Task: estimate the UppASD result for perovskite potassium nickel trifluoride (kelvin: 300).
Answer: maximum magnon frequency at 300 K 9.8 THz, maximum magnon frequency at 0 K 14.6 THz and Néel temperature by the dynamics' Monte Carlo 340 K
Measurements on KNiF3 (Pm-3m) find a Néel temperature of 245 K (by SQUID magnetometry, on a single crystal).